Formula, Space group, Method, Remark, Result, measured
DyIr2Sb, P6_3/mmc, DFT-PBE, 4f moments left out, net spin moment 0.00 μ_B/atom, -
TlFeCr2O8, C2/m, DFT-r2SCAN, -, V/N 15.5 Å³ per atom, -
ZnCl2, R-3m, DFT-r2SCAN, -, heat of formation -1.35 eV atom⁻¹, ZnCl2 (Pna21): formation enthalpy -415.1 kJ/mol (at 298 K)
NaAg4S2I, Cm, r2SCAN+rVV10, -, net spin moment 0.00 μ_B/atom, -
HfSiS, Pnma, DFT-r2SCAN, -, V/N 18.1 Å³ per atom, HfSiS (P4/nmm): volume 16.52 Å³/atom (diffraction)
MgMn2Co4Zn, P4/mmm, DFT-r2SCAN, -, site magnetic moment (max.) 3.18 μB; μ_0M_s 1.37 T; magnitude of the spin polarization at the Fermi level 41 %; energy by which FM order is favored over the best competing order 52 meV per magnetic atom, -
MgNiTi2O6, R3, r2SCAN+U, -, site magnetic moment (max.) 1.69 μB; μ_0M_s 0.00 T; energy by which FM order is favored over the best competing order -1 meV per magnetic atom, -
HfCrGe, Pnma, DFT-PBE, -, heat of formation -0.43 eV atom⁻¹, -
BaCdS2, Pnma, r2SCAN+rVV10, -, V/N 26.3 Å³ per atom, volume 26.38 Å³/atom (diffraction)
ScI3, R-3, DFT-HSE06, -, calculated direct gap E_g^dir 3.29 eV, -
shandite-type Ni3Sn2S2, R-3m, r2SCAN+rVV10, -, heat of formation -0.42 eV atom⁻¹, -
Rh3H8, Pm-3m, time-dependent LDA, -, energy loss at the strongest EEL peak by time-dependent density functional theory 24.5 eV, -
Tl2CuMnCl6, Cmcm, r2SCAN+U, -, heat of formation -1.18 eV atom⁻¹, -
CoAs2P, Immm, r2SCAN+rVV10, -, density 6.18 g/cm³; decomposition energy (negative if stable) 43 meV/atom; E_coh per atom 4.00 eV atom⁻¹, -
Mn2TiWO6, R3, DFT-r2SCAN, -, heat of formation -2.33 eV atom⁻¹, -
CsYHgSe3, Cmcm, DFT-PBE, -, net spin moment 0.00 μ_B/atom, -
beta-Mn2V2O7, C2/m, DFT-PBE, -, heat of formation -2.08 eV atom⁻¹, -
CsKZrF6, F-43m, DFT-HSE06, -, calculated direct gap E_g^dir 9.30 eV, -
LaPt, Cmcm, DFT-PBE, -, shear modulus μ 22.2 GPa; Young's modulus 61 GPa, -
TiV2Sn, Fm-3m, DFT-r2SCAN, -, net spin moment 0.00 μ_B/atom, -
HgNiF6, R-3, DFT-r2SCAN, -, V/N 11.4 Å³ per atom, -
Ti2ZnO, P6_3/mmc, DFT-PBE, -, density 5.60 g/cm³; decomposition energy (negative if stable) 67 meV/atom; E_coh per atom 5.02 eV atom⁻¹; N(E_F) 0.42 per eV per atom, -
Cs3Al2F9, R3m, DFT-r2SCAN, -, heat of formation -3.57 eV atom⁻¹, -
Zr3Pt4Sb4, I-42m, DFT-r2SCAN, -, V/N 23.2 Å³ per atom, -
CaHo2S4, Pnma, r2SCANh, 4f levels left out, calculated direct gap E_g^dir 2.47 eV, -
Cs2NaI7, I4/mmm, r2SCAN+rVV10, -, density 4.08 g/cm³; E_coh per atom 2.17 eV atom⁻¹, -
monoclinic CaC2-III, -, DFT-HSE06, -, calculated energy band gap 3.59 eV, -
TlLuS2, R-3m, r2SCAN+rVV10, -, density 7.49 g/cm³; E_coh per atom 4.96 eV atom⁻¹, -
KSn2Br5, I4/mcm, the RPA on formation and cohesion (on PBEsol's orbitals), from white Sn, RPA-calculated E_form -1.17 eV atom⁻¹, -
TiSi2S4Br3, Imma, r2SCAN+rVV10, -, calculated energy band gap 0.64 eV, -
ZnAl2S4, Pc, DFT-r2SCAN, -, high-frequency dielectric constant ε_∞ (r2SCAN) 4.76, -
Ca(SH)Br, P6_3mc, r2SCAN+rVV10, -, V/N 24.3 Å³ per atom, -